Simulation summary

boron nitride (#187), uniaxial strain ∥ [0001]: +1.5%; DFT (LDA) (remark: without LO-TO splitting); top optical phonon: 1382 cm-1; vs observed: unstrained BN (hexagonal, AA' stacking, P63/mmc): highest zone-centre phonon 1366 cm⁻¹ (Raman spectroscopy)
MnInAl2 (#139); SevenNet-0 (machine-learned potential); lowest optical phonon at the zone centre (negative if imaginary): 107.9 cm⁻¹